According to DFT (PBE), Ga4Sb3Bi (Amm2) has a ΔE relative to P-4m2 of 0.02 meV atom⁻¹.
According to DFT-LDA, Zr3CN2 (C2/m) (C2/m order with 44% unlike pairs) (remark: doubtful: it includes the strain energy of another functional's geometry) has a formation enthalpy of -1.8 eV/atom.
At the DFT-LDA level, HgCl (I4/mmm, #139) (-2% biaxial strain in the (100) plane) shows an average volume per atom of 25 Å³ per atom. Experiment gives unstrained HgCl (I4/mmm) a volume of 27.35 Å³/atom (diffraction).
According to PET-OMat-S+D3(BJ) (machine-learned potential), Ge2SnSiO8 (Pm, #6) (+0.5% biaxial strain in the (001) plane) has an E(ε) − E(0) of 0.565 meV atom⁻¹ and a direction-averaged in-plane stress σ_ip (positive for tension) of 1.887 GPa.
According to HSE06 hybrid DFT, BaPbTi2O6 (P4/mmm, #123) has a computed smallest direct gap of 3.225 eV.
At the DFT (PBE) level, NaLiIr2O4 (P2/m) shows a formation enthalpy of -1.0 eV/atom.
According to PET-OMat-S (machine-learned potential), In6PNAs4 (Pmm2, #25) (+2.4% biaxial strain in the (001) plane) has an average volume per atom of 27 Å³ per atom.
At the DFT-LDA level, a 2D sheet of As (+1% biaxial strain in its plane) shows an E(ε) − E(0) of 2.109 meV atom⁻¹ and a mean normal membrane stress (tension positive) of 0.861 N/m.
At the r2SCAN+rVV10 level, a 2D sheet of Bi4Se3S3 shows an E_vac − E_CBM of 3.6 eV.
According to rigid-ion Morse (force field), TiSiO4 (Cmmm) has a K_0 of 268 GPa.
At the Stillinger-Weber (force field) level, Zn3S2Te (P3m1) (remark: without LO-TO splitting) shows a highest optical phonon frequency at Γ of 445 1/cm.
At the PET-OMat-S (machine-learned potential) level, NbWSe4 (P-6m2, #187) (remark: doubtful: it includes the strain energy of another functional's geometry) shows a formation enthalpy of -0.7 eV/atom.